When rhombohedral Ga2 N1 P1 [R3m] is calculated with LDA, the electronic density of states near the Fermi level (within about 0.2 eV) is 0.076 states/eV per atom.

When VNi2 (Immm) is measured, the volume is 11.57 Å³/atom (diffraction). When Pt2Mo-type VNi2 is calculated with MEAM (force field) (remark: doubtful: it relaxed to a cell whose proportions differ from the given one's by over 8%), the volume is 12.1 Å³ per atom.